Crystal; Space group; measured; Theory; Calculated band-gap energy [eV]
rhombohedral ordered CdTe0.25S0.75; R3m; -; DFT-HSE06; 0.66
barite-type barium selenate; -; -; G0W0 with spin-orbit coupling; 7.48
tetragonal HfPd2Al5; I4/mmm; -; DFT-r2SCAN; 0.00
Sc7Si2Te2; Imm2; -; DFT-r2SCAN; 0.00
orthorhombic lanthanum scandate; -; band gap 6.0 eV (onset of optical conductivity); DD-RSH-CAM with spin-orbit coupling; 7.19
PbBiVO5; P-1; -; DFT-r2SCAN; 3.12
hexagonal ZnMoN2; P63mc; -; DFT-r2SCAN; 0.07
orthorhombic Y4PuSe5; Immm; -; DFT-r2SCAN; 0.00
triclinic In(SeO3)(OH); P-1; -; r2SCAN+rVV10; 4.28
monoclinic ordered Ba0.5Ca0.5I2; P2/c; -; DD-r2SCANH with spin-orbit coupling; 5.56
monoclinic HfSnO4; P2/c; -; DFT-HSE06; 5.20
MgZr4O9; C2/m; -; DFT-HSE06; 5.31
orthorhombic strontium thioaluminate; Cccm; -; r2SCAN+rVV10; 4.23
monoclinic ordered MgSiAs0.5P1.5; C2; -; DFT-HSE06; 1.93
A15 Nb3Te; -; band gap 0 eV (A15, a metal, no gap); DFT-r2SCAN; 0.00
Cd5SeS4; I-4; -; DFT-HSE06; 1.96
orthorhombic potassium cyanate; Ima2; -; TASK; 7.75
Na6ZnBr8; Fm-3m; -; DFT-HSE06; 4.75
chalcopyrite cadmium tin phosphide; I-42d; band gap 1.23 eV (77 K, direct, A transition, photoluminescence); DFT-HSE06; 1.20
double perovskite Ba2InSbO6; -; -; DFT-HSE06; 2.62
tetradymite-type Sb2Te2Se; -; band gap 0.34 eV (296 K, optical transmission); DFT-HSE06; 0.39
rhombohedral Ca2Sn3O8; R-3m; -; DFT-HSE06; 4.17
hexagonal BaSi4O9; P-6c2; -; G0W0 with spin-orbit coupling; 7.65
LiTa3O8; C2/c; -; evGW0; 5.57